Computed values

Within DFT-r2SCAN, the point defect Zn_Pb in rock-salt PbTe (1 in 16) is found to have a length of lattice vector a of 6.549 Å, a ⟨d⟩ from the doped site to its 6 NNs of 3.194 Å and an atomic volume change ΔΩ/Ω0 of 0.598 %.
Within DFT-r2SCAN, BaRuO3 in P63mc is found to have a length of lattice vector a of 5.751 Å and a c-axis length of 5.077 Å.
HfZr2O in Pnna was studied in DFT-r2SCAN, where its length of lattice vector a equals 5.653 Å, its lattice parameter b equals 5.165 Å and its c-axis length equals 9.752 Å.
hexagonal Co₂Pd in P-62m was studied in DFT-r2SCAN, where its length of lattice vector a equals 4.536 Å and its c-axis length equals 4.156 Å.
Within DFT-r2SCAN, orthorhombic Au₅Ag in Cmmm is found to have a length of lattice vector a of 4.132 Å, a lattice parameter b of 12.27 Å, a c-axis length of 4.139 Å, a theoretical density of 17.29 g/cm³, a mean NN distance of 2.901 Å and a min. internuclear distance of 2.898 Å.
The point defect Te_As (site 3 of 3) in monoclinic InGa₅PAs₅ in P2 (1 in 10) was studied in DFT-r2SCAN, where its length of lattice vector a equals 5.784 Å, its lattice parameter b equals 5.775 Å, its c-axis length equals 9.101 Å, its ⟨d⟩ from the doped site to its 4 NNs equals 2.739 Å and its atomic volume change ΔΩ/Ω0 equals 3.715 %.
The point defect N_O in cubic Ba₂ScAuO₆ in Fm-3m (1 in 24) was studied in DFT-r2SCAN, where its length of lattice vector a equals 8.202 Å, its ⟨d⟩ from the doped site to its 2 NNs equals 2.081 Å and its atomic volume change ΔΩ/Ω0 equals 0.488 %.
monoclinic Zn₃AsBr₂I in Pm was studied in DFT-r2SCAN, where its length of lattice vector a equals 6.702 Å, its lattice parameter b equals 4.158 Å and its c-axis length equals 7.341 Å.
Within DFT-r2SCAN, Ti substituting for Bi in LaIn2BiTe4 in P2/m (1 in 4) is found to have a length of lattice vector a of 7.866 Å, a lattice parameter b of 4.551 Å, a c-axis length of 8.291 Å, a ⟨d⟩ from the doped site to its 6 NNs of 2.933 Å and an atomic volume change ΔΩ/Ω0 of -1.980 %.
When PrCu9Cd2 (P4/mbm) is measured, a = 8.49, c = 4.982 Å (single crystal, single-crystal X-ray diffraction). Within DFT-PBEsol, PrCu9Cd2 in P4/mbm is found to have a length of lattice vector a of 8.302 Å, a c-axis length of 4.953 Å, a theoretical density of 9.123 g/cm³, a mean NN distance of 2.546 Å and a min. internuclear distance of 2.441 Å.
The point defect Sc_Ge in tetragonal MnGaGe in P4/nmm (1 in 8) was studied in DFT-r2SCAN, where its length of lattice vector a equals 4.041 Å, its c-axis length equals 5.971 Å, its ⟨d⟩ from the doped site to its 9 NNs equals 2.831 Å and its atomic volume change ΔΩ/Ω0 equals 1.962 %.
Within DFT-PBEsol, a slab model of the (110) surface of CdSnSb₂ (about 14 Å thick) is found to have a length of lattice vector a of 7.929 Å, a lattice parameter b of 7.929 Å, a mean NN distance of 2.791 Å and a thickness excluding van der Waals radii of 12.46 Å.
cubic Ti₂CrCo in Fm-3m was studied in DFT-r2SCAN (remark: doubtful), where its length of lattice vector a equals 6.023 Å.
Sc2AlSi2 in C2/m was studied in DFT-r2SCAN, where its length of lattice vector a equals 6.765 Å, its lattice parameter b equals 8.076 Å and its c-axis length equals 3.935 Å.
orthorhombic WO₃ in P2₁2₁2₁ was studied in DFT-PBEsol, where its length of lattice vector a equals 5.296 Å, its lattice parameter b equals 5.346 Å and its c-axis length equals 7.708 Å.
Au substituting for Ru in Ru2FeAl in R-3m (1 in 16) was studied in DFT-PBEsol, where its length of lattice vector a equals 4.187 Å, its c-axis length equals 10.26 Å, its ⟨d⟩ from the doped site to its 8 NNs equals 2.619 Å and its atomic volume change ΔΩ/Ω0 equals 1.062 %.
Within DFT-r2SCAN, the point defect N_C (next to 4 Si) in orthorhombic Ti₂Si₃C₅ in Imm2 (1 in 25) is found to have a length of lattice vector a of 3.143 Å, a lattice parameter b of 16.39 Å, a c-axis length of 4.399 Å, a ⟨d⟩ from the doped site to its 4 NNs of 1.926 Å and an atomic volume change ΔΩ/Ω0 of -0.538 %.
CoCu3Al6 in P3m1 was studied in DFT-r2SCAN, where its length of lattice vector a equals 4.079 Å and its c-axis length equals 9.839 Å.
Within DFT-r2SCAN, Zr substituting for Mg in AlB2-type MgB2 in P6/mmm (12.5% Zr) is found to have a length of lattice vector a of 3.082 Å, a c-axis length of 3.524 Å, a ⟨d⟩ from the doped site to its 12 NNs of 2.516 Å and an atomic volume change ΔΩ/Ω0 of 1.253 %.
monoclinic Sr₃La₃Si₄ in C2 was studied in DFT-r2SCAN, where its length of lattice vector a equals 11.25 Å, its lattice parameter b equals 11.45 Å and its c-axis length equals 4.604 Å.
monoclinic YSc₂Te₄ in C2/m was studied in DFT-r2SCAN, where its length of lattice vector a equals 15.84 Å, its lattice parameter b equals 4.205 Å, its c-axis length equals 7.280 Å, its theoretical density equals 5.281 g/cm³, its mean NN distance equals 2.953 Å and its β (conventional cell) equals 116.7 °.
As substituting for S (site 3 of 3) in Pb2SSe in Cm (16.7% As) was studied in DFT-r2SCAN (remark: doubtful: the k-mesh, or the interpolation on it, may be too coarse), where its length of lattice vector a equals 14.26 Å, its lattice parameter b equals 4.278 Å and its c-axis length equals 12.13 Å.
Within DFT-r2SCAN, the point defect Si_Ga (site 1 of 2) in rhombohedral ScIn₂Ga₂N₅ in R3m (1 in 6) is found to have a length of lattice vector a of 3.367 Å, a c-axis length of 41.55 Å, a ⟨d⟩ from the doped site to its 4 NNs of 1.816 Å and an atomic volume change ΔΩ/Ω0 of -0.518 %.
Fe5NiB6 in Amm2 was studied in DFT-PBEsol, where its length of lattice vector a equals 9.065 Å, its lattice parameter b equals 2.797 Å and its c-axis length equals 7.287 Å.
The point defect Pb_Si in A15 V₃Si in Pm-3n (12.5% Pb) was studied in DFT-r2SCAN, where its length of lattice vector a equals 4.720 Å, its ⟨d⟩ from the doped site to its 12 NNs equals 2.767 Å and its atomic volume change ΔΩ/Ω0 equals 2.734 %.
Within DFT-r2SCAN, the point defect Se_As in monoclinic SrAsH in P2₁/m (1 in 16) is found to have a length of lattice vector a of 4.370 Å, a lattice parameter b of 4.765 Å, a c-axis length of 6.462 Å, a ⟨dNN⟩ at the dopant site of 1.515 Å and an atomic volume change ΔΩ/Ω0 of -0.688 %.
Within DFT-PBEsol, orthorhombic PbCdSn₂Te₄ in Imma is found to have a length of lattice vector a of 8.813 Å, a lattice parameter b of 8.883 Å, a c-axis length of 12.52 Å, a theoretical density of 7.231 g/cm³, a mean NN distance of 3.102 Å and an average distance d_avg from Te to the 6 nearest atoms of 3.130 Å.
The point defect Pt_Ni (site 2 of 3) in orthorhombic Ni₅Al in Cmmm (1 in 30) was studied in DFT-r2SCAN, where its length of lattice vector a equals 3.553 Å, its lattice parameter b equals 10.56 Å, its c-axis length equals 3.509 Å, its ⟨d⟩ from the doped site to its 12 NNs equals 2.539 Å and its atomic volume change ΔΩ/Ω0 equals 1.516 %.
The point defect Hf_Sc in rhombohedral Sc₂Pt₃Al in R-3m (12.5% Hf) was studied in DFT-r2SCAN, where its length of lattice vector a equals 5.394 Å, its c-axis length equals 12.06 Å, its ⟨d⟩ from the doped site to its 16 NNs equals 3.103 Å and its atomic volume change ΔΩ/Ω0 equals -0.055 %.
The point defect As_Ge in chalcopyrite MgGeP₂ (1 in 8) was studied in DFT-r2SCAN, where its length of lattice vector a equals 5.772 Å, its c-axis length equals 10.66 Å, its ⟨d⟩ from the doped site to its 4 NNs equals 2.415 Å and its atomic volume change ΔΩ/Ω0 equals 0.690 %.
The point defect Ge_Ga (8-fold site) in monoclinic Au₈Ga₃Sn₂ in C2/m (1 in 6) was studied in DFT-r2SCAN, where its length of lattice vector a equals 13.87 Å, its lattice parameter b equals 7.846 Å, its c-axis length equals 5.043 Å, its ⟨d⟩ from the doped site to its 8 NNs equals 2.797 Å and its atomic volume change ΔΩ/Ω0 equals 0.197 %.
tetragonal ZrPd₅In₄ in P4/mmm was studied in DFT-r2SCAN, where its length of lattice vector a equals 3.348 Å, its c-axis length equals 15.91 Å, its theoretical density equals 10.08 g/cm³, its mean NN distance equals 2.834 Å and its min. internuclear distance equals 2.810 Å.